formula; symmetry; system; method; remark; result; experiment
CuNbO3; R-3c, no. 167; uniaxial strain ε = -3% along [11-20]; SevenNet-l3i5 (machine-learned potential); -; volume 11.4 Å³ per atom; unstrained CuNbO3 (C2/m): volume 13.54 Å³/atom (diffraction)
Al2AsPO8; P222; -2.4% biaxial strain in the (100) plane; PBE+D3(BJ); -; "longest distance from P to its first shell of neighbours 1.571 Å; strain normal to the (100) plane 0.165 %"; -
Si3C; R3m, no. 160; at a pressure of 5 GPa; DFT (r2SCAN); -; "density of states within about 0.2 eV of the Fermi level 0.168 states/eV per atom; mean Fermi velocity 7.181 10⁵ m/s"; -
Ag2CuIn; P3m1, no. 156; -; MACE-MPA-0 (machine-learned potential); -; bulk modulus 74 GPa; -
A15 Mo3Ir; -; +1.5% biaxial strain parallel to (110); DFT (r2SCAN); -; volume 15.6 Å³ per atom; -
Ti2TaVS8; Cmm2, no. 35; -; DFT (r2SCAN); -; "density of states within about 0.4 eV of the Fermi level 0.377 states/eV per atom; spin polarisation near the Fermi level 62.81 %; largest spin moment on one atom 1.478 μB"; -
antiperovskite Ca3PbO; -; -; DFT (r2SCAN); -; bulk modulus 58 GPa; -
Pb2TiRuO6; P4/mmm, no. 123; -; MACE-MPA-0 (machine-learned potential); without LO-TO splitting; top optical phonon 703 cm⁻¹; -
Ti3V2CN4; R3m, no. 160; at a pressure of 9 GPa; DFT (PBEsol); -; density of states within about 0.2 eV of the Fermi level 0.469 states/eV per atom; -
gray antimony (Sb); -; uniaxial strain ε = -1.5% along [1-100]; WC; doubtful; density of states within about 0.2 eV of the Fermi level 0.079 states/eV per atom; -
rock-salt NaBr; Fm-3m, no. 225; -; MACE-MPA-0 (machine-learned potential); -; volume 27.6 Å³ per atom; volume 26.64 Å³/atom (diffraction)
hexagonal ReB2; -; -; rSCAN; -; density of states within about 0.2 eV of the Fermi level 0.200 states/eV per atom; -
LaZnPO; P4/nmm, no. 129; +0.5% biaxial strain parallel to (100); DFT (r2SCAN); -; calculated band gap 0.92 eV; unstrained LaZnPO (P4/nmm): band gap 1.5 eV (approximate)
In5Al2Sb7; R3m, no. 160; -; DFT (PBEsol); -; volume 33.1 Å³ per atom; -
Ni5Au2; C2/m, no. 12; -; EAM (force field); -; volume 12.6 Å³ per atom; -
Pb2YNbO6; Fm-3m; on the lattice of Ba2YNbO6; DFT (PBEsol); without LO-TO splitting; top optical phonon 798 cm⁻¹; -
ZrWGeSi3; Amm2, no. 38; -; DFT (PBE); -; energy of formation -0.23 eV per atom; -
ScB3N4; Pmm2, no. 25; -; PBE+D3(BJ); -; volume 10.0 Å³ per atom; -
Ba3Hf2TiO9; P-3m1, no. 164; -; DFT (PBEsol); -; mean electron mass 0.64 electron masses; -
BaZrAu4Al4; P4mm; -; MACE-MPA-0 (machine-learned potential); -; volume 20.7 Å³ per atom; -
HfC; P63mc, no. 186; -; DFT (PBE); doubtful; static permittivity 21.1; -
Ti4CN3; Pmmm; -; GFN1-xTB (tight binding); -; lowest optical phonon at the zone centre (negative if imaginary) 93.83 cm⁻¹; -
MgZnO2; Pmn21, no. 31; -; DFT (r2SCAN); -; energy of formation -2.25 eV per atom; -
Sn2BiNbO6; Pmm2, no. 25; at the lattice parameters of Pb2BiNbO6; HSE06@PBE; -; calculated band gap 2.63 eV; -